Computed values

Calculations on Na₃OCl in Pm3̄m with LDA yield a m_e* of 0.35 m₀.

With HSE06@PBE, we obtain for PbSnO₂ in P4/nmm (-0.8% isotropic strain within the (001) plane) a theoretical minimum direct energy gap of 2.615 eV.

With HSE06, we obtain for GaAl2P3 in P3m1 a theoretical minimum direct energy gap of 2.928 eV.

With vdW-DF, we obtain for beta-Si₃N₄ (relaxed from P63) a formation enthalpy of -1.15 eV atom⁻¹. Experiment gives Si3N4 (P63/m) a formation enthalpy of -828 kJ/mol (powder, 298.15 K, fluorine combustion calorimetry).

Calculations on alpha-Bi2O3 in P21/c (-1.5% biaxial strain in the (010) plane) with AM05 yield a hole eff. mass (directional harmonic avg.) of 1.195 m₀.

With PBEsol0, we obtain for CdMnTe₂ in Cm (+1.5% isotropic strain within the (001) plane) a magnetic moment of 0.00 μ_B/atom.

With PBE, we obtain for CaCdZnSb₂ in P3m1 (-1% isotropic strain within the (0001) plane) an atomic volume of 27.7 Å³ per atom.

With PET-MAD-S 1.6 (machine-learned potential), we obtain for In₃AlP₂As₂ in R3m a formation enthalpy of -0.42 eV atom⁻¹.

With r2SCAN, we obtain for CuBiSe2 in R-3m (remark: doubtful: the gap is so narrow that the bands may be crossed or inverted) a theoretical E_gap of 0.12 eV.

Calculations on Mg₂Zn₂S₂SeTe in P1 with PBE yield a maximum first-shell bond length around zinc of 2.645 Å.

Calculations on Si₅C₃ in P4̄3m (under an applied pressure of 2 GPa) with HSE06 yield a theoretical E_gap of 0.00 eV.

With GW (G0W0@PBE), we obtain for cubic SrF2 in Fm-3m a theoretical E_gap of 10.25 eV.

With SevenNet-l3i5 (machine-learned potential), we obtain for Ti₄VCN₄ in R3m (+1.5% isotropic strain within the (0001) plane) an elastic strain energy of 5.659 meV atom⁻¹ and a mean in-plane normal stress in the tension-positive convention of 6.289 GPa.

Calculations on Al₈Te₄Se₃S in P3m1 (-2.4% isotropic strain within the (0001) plane) with PBE+D3(BJ) yield an atomic volume of 26.0 Å³ per atom.

Calculations on Ba2NiTl2O6 in Aea2 with r2SCAN yield a theoretical band gap on the k-point mesh, which may exceed the true gap (0 if below 0.1 eV) of 0.00 eV.

Calculations on Sc₂InN₃ in P3̄m1 (+2% isotropic strain within the (101̄0) plane) with r2SCAN yield a hole eff. mass (directional harmonic avg.) of 0.437 m₀, an elastic strain energy of 12.41 meV atom⁻¹ and a mean in-plane normal stress in the tension-positive convention of 8.088 GPa.

With PET-MAD-S 1.6 (machine-learned potential), we obtain for trigonal BaSi2 in P-3m1 (-4.5% biaxial strain in the (0001) plane) a frequency of the lowest Γ-point optical mode (negative values denote imaginary frequencies) of 134.7 cm-1.

With PBEsol, we obtain for GdCoAgB₂ in I4̄m2 an atomic volume of 12.5 Å³ per atom.

Calculations on TiNbSi₄ in F222 (ε_[100] = -1.6%, uniaxial) with r2SCAN yield a density of states N(E) averaged over approximately E_F ± 0.2 eV of 0.251 states/eV per atom.

With rigid-ion Morse (force field), we obtain for Sc₂ZnO₄ in R3m a B_0 of 167 GPa.

Calculations on δ-MoN in P63mc (+3% uniaxial strain along [0001], other dimensions held) with PBEsol yield a theoretical E_gap of 0.00 eV. Measurements on unstrained MoN (hexagonal, ordered, P63mc) find a band gap of 0 eV (a metal, no gap).

Calculations on In₃B₅N₈ in P3m1 with PET-MAD-S 1.6 (machine-learned potential) (remark: doubtful: it includes the strain energy of another functional's geometry) yield a formation enthalpy of 0.11 eV atom⁻¹.

Calculations on In5GaPAs5 in P3m1 with PET-OMat-S+D3(BJ) (machine-learned potential) yield a Hill shear modulus of 27.25 GPa, an isotropic Young's modulus in the Voigt–Reuss–Hill (VRH) scheme of 70.43 GPa, a C11 of 97.85 GPa, a C12 of 38.57 GPa, a C13 of 31.56 GPa and a C33 of 109.0 GPa.

Calculations on Ag₂CdTiO₄ in P3̄m1 with revPBE yield a density of states N(E) averaged over approximately E_F ± 0.2 eV of 0.850 states/eV per atom.

Calculations on Mn₃Co₃Ni₂N₂ in P4̄m2 with PET-OMat-S (machine-learned potential) yield an atomic volume of 10.4 Å³ per atom.

With MACE-MPA-0 (machine-learned potential), we obtain for Pb2HfTiO6 in Imm2 a Hill shear modulus of 49.94 GPa, an isotropic Young's modulus in the Voigt–Reuss–Hill (VRH) scheme of 131.0 GPa, a Poisson's ratio from the Hill-averaged bulk and shear moduli of 0.312, a v_L (polycrystal) of 4.535 km s⁻¹, a S-wave velocity of the polycrystalline material of 2.371 km s⁻¹ and a Debye temperature derived from elastic moduli of 329.4 K.

Calculations on Mn2NiSn in Ama2 with PBEsol (remark: doubtful: it includes the strain energy of another functional's geometry) yield a formation enthalpy of 0.02 eV atom⁻¹.

Calculations on MgZnCl₄ in P2/m with PBE yield a theoretical E_gap of 4.36 eV.

With LDA, we obtain for SrCaHf₂O₆ in P4/mmm a m_e* of 0.47 m₀.

Calculations on Pb₂TiZrO₆ in I4mm with PBEsol yield a density of 8.093 g/cm³, an avg. NN distance r_NN of 2.050 Å, a lattice parameter a of 5.667 Å, a c-axis lattice parameter of 8.298 Å and an average nearest-neighbor distance at the 6-coordinate Zr site of 2.103 Å.

Calculations on a 2D sheet of InGa₅Te₆ (under an in-plane biaxial strain of -1.2%) with PBEsol yield an ionization potential of 4.92 eV.

With SevenNet-0 (machine-learned potential), we obtain for rock-salt SnTe in Fm-3m (-1.5% biaxial strain in the (001) plane) an elastic strain energy of 5.871 meV atom⁻¹ and a mean in-plane normal stress in the tension-positive convention of -1.880 GPa.